DFT results

TiCr2 (space group Fd-3m) was studied in MACE-MPA-0 (machine-learned potential), where its volume equals 13.5 Å³/atom. In experiments on TiCr2 (P63/mmc), the volume is 14.05 Å³/atom (diffraction).

Within DFT (PBEsol), TiS (space group I41md) is found to have a volume of 14.3 Å³/atom. When TiS (R-3m) is measured, the volume is 14.86 Å³/atom (diffraction).